Simulation summary

Formula, Symmetry, System, Functional, Remark, Result, observed
ordered Ga0.5Al0.5Sb, I-42d, temperature: 300, r2SCAN+rVV10, -, "largest eigenvalue of κ_lat (r2SCAN, phonon BTE, T = 300 K) 42.80 W/(m K); average LTC at 300 K excluding isotope scattering, from r2SCAN Boltzmann transport calculations 42.69 W/(m K); four-phonon contribution to the total scattering rate of heat-carrying phonons at 300 K (BTE, r2SCAN) 18.1 %; Λ at κ_cum/κL = 0.5 (r2SCAN phonon BTE, 300 K) 1267.5 nm; BTE-calculated LTC along the a axis at 300 K using r2SCAN 42.80 W/(m K); κL along b at 300 K (r2SCAN, phonon BTE) 42.80 W/(m K)", -
Te4O9, R-3, -, G0W0 with the Bethe-Salpeter equation (from r2SCAN), -, lowest direct exciton energy (G0W0+BSE) 3.83 eV; calculated exciton binding energy Eb accounted for in the optical band gap 0.50 eV, -
BaLa2O4, Pnma, -, r²SCAN, with a line 95% as strong at 342 cm⁻¹, wavenumber of the most intense Raman band in the region above 50 cm⁻¹ 321 cm-1, -
monoclinic Cu2GeS3, Cc, -, r²SCAN, -, bulk modulus K 82 GPa, -
AgGa5Te8, P-42m, -, "AMSET without the carriers' screening of phonons (r2SCAN's bands fitted to HSE06's, with spin-orbit coupling)", -, Seebeck coefficient calculated with AMSET at 600 K and a hole concentration of 10¹⁹ cm⁻³ 441 μV K⁻¹; intrinsic hole–polar-phonon scattering rate at 600 K 96.3 per ps, -
LiMgZr, P4/nmm, -, r²SCAN, -, volumetric mass density 3.11 g/cm3; decomposition energy (negative if stable) 17 meV atom⁻¹; cohesive energy 3.01 eV per atom; electronic DOS g(EF) 0.53 per eV per atom, -
wurtzite CoO, P63mc, -, r2SCAN+U, -, "thermal-conductivity-weighted median phonon mean free path Λ50 at 300 K (Boltzmann transport, r2SCAN with Hubbard U) 76.1 nm; relative weight of four-phonon processes in the scattering of heat-conducting phonons at 300 K (r2SCAN+U Boltzmann transport) 17.5 %", -
(110)-oriented K2NaCrF6 surface, Fm-3m, -, r2SCAN+U, -, surface energy γ 0.5 J m⁻², -
PtAu3, R-3m, -, r²SCAN, -, ΔEf 0.0 eV per atom, -
chalcopyrite MgSiAs2, I-42d, -, HSE06, -, calculated minimum direct band gap 1.76 eV, optical gap 1.83 eV (at an unstated temperature)
Ti4MoCo3, P4/mmm, -, r²SCAN, -, ΔEf -0.3 eV per atom, -
thallium dodecahydro-closo-dodecaborate, Fm-3, -, r2SCAN+rVV10, -, volumetric mass density 3.10 g/cm3; decomposition energy (negative if stable) -138 meV atom⁻¹; cohesive energy 4.39 eV per atom, -
Sr2RhHfO6, C2/m, -, r²SCAN, -, maximum local magnetic moment 0.50 μB; μ0M 0.09 T; energy of the lowest non-ferromagnetic order relative to the ferromagnetic state 34 meV per magnetic atom, -
Ba2NiWO6, Fm-3m, -, HSE06, without scattering by spins, "lattice thermal conductivity κa at 300 K (Boltzmann transport, HSE06 hybrid functional) 5.62 W/(m K); lattice thermal conductivity along the b axis at 300 K from the Boltzmann transport equation with HSE06 5.62 W/(m K); lattice thermal conductivity along the c axis at 300 K (BTE, HSE06) 5.62 W/(m K); average lattice thermal conductivity without isotope scattering at 300 K from the Boltzmann transport equation using HSE06 5.66 W/(m K); BTE-calculated κ_latt in the direction of easiest heat flow at 300 K (DFT-HSE06) 5.62 W/(m K)", -
Ag2FeSnSe4, I-42m, -, HSE06, -, calculated minimum direct band gap 1.14 eV, -
STO, Amm2, wavelength: 589, HSE06 with independent particles, -, "optical absorption coefficient at 589 nm (HSE06 bands) 0 per μm; electronic dielectric constant ε∞ (HSE06, IPA) 4.59; HSE06 Abbe number 21.6", SrTiO3 (Pm-3m): electronic permittivity 6.1 (from refractive index squared)